Computed values

We ran rVV10 on sulfur-site selenium (site 4 of 4) in MnSb2S4 (P-1) (1/16 substitution) (remark: not the ground state) and found that its cell spin magnetic moment is 20 Bohr magnetons and its maximum site-projected spin moment is 4.273 Bohr magnetons.
When tellurium-site phosphorus (site 2 of 4) in WMo2Se2Te4 (P3m1) (1/28 substitution) is calculated with HISS (remark: doubtful), the calculated largest energy gap near the Fermi level is 0.576 eV.
We ran r2SCAN meta-GGA on the (1 0 0) facet of Rb2CuAuCl2Br4 (I4/mmm) (7.4 Å thick) and found that its surface energy per unit area is 0.15 J m-2.
We ran r2SCAN meta-GGA on a (100) film of LaVO3 (about 8 Å thick) (remark: not the ground state) and found that its E_vac − E_CBM is 3.25 eV.
When oxygen-site fluorine in α-Ti2O3 (16.7% F substitution) is calculated with r2SCAN meta-GGA, the lattice constant a is 5.144 Å, the cell length c is 13.85 Å, the average bond length at the dopant site (4 nearest neighbors) is 2.260 Å and the relative change in volume per atom is 2.044 %.
We ran HSE06 hybrid DFT on indium-site cadmium (site 1 of 2) in InGaN2 (Cc) (1/12 substitution) and found that its calculated largest energy gap near the Fermi level is 0.912 eV, its calculated occupied-unoccupied gap is 0.488 eV and its maximum site-projected spin moment is 0.329 Bohr magnetons. When In0.5Ga0.5N (alloy, wurtzite, P63mc) is measured, the band gap is 1.75 eV (film, 295 K, optical absorption).
When a neutral carbon-on-sulfur antisite defect in Y2CS (R-3m) (28-atom host supercell) is calculated with r2SCAN meta-GGA, the avg. 1NN radial relaxation around the defect (+ outward, − inward) is -0.140 Å and the largest atomic shift in the host crystal is 0.143 Å.
We ran HSE06 hybrid DFT on a (101) surface slab of Pt4Ag (parent-cubic {531} orientation, thickness of about 10 Å, with replacement of the outermost platinum by nickel) and found that its net magnetic moment μ is 0.34 μB per atom.
We ran PBEsol+D3(BJ) on CaO3 (Aea2) and found that its orientationally averaged electronic relative permittivity εr,∞ is 3.208 and its polarization-averaged long-wavelength refractive index is 1.791.
We ran DFT (PBEsol) on a neutral missing arsenic atom (site 8 of 8) in In7AlAs8 (R3m) (48-atom host supercell) (remark: doubtful) and found that its cell spin magnetic moment is 0.122 Bohr magnetons and its maximum site-projected spin moment is 0.014 Bohr magnetons.
When Te substituting for Ni in O1-NiO2 (P-3m1) (1 in 9) is calculated with rVV10+U, the cell spin magnetic moment is 2.004 Bohr magnetons and the maximum site-projected spin moment is 0.861 Bohr magnetons.
We ran DFT (PBEsol) on vanadium-site tungsten in V2MoIr (Fm-3m) (1/16 substitution) and found that its DOS within ~0.4 eV of EF is 1.137 states/eV per atom.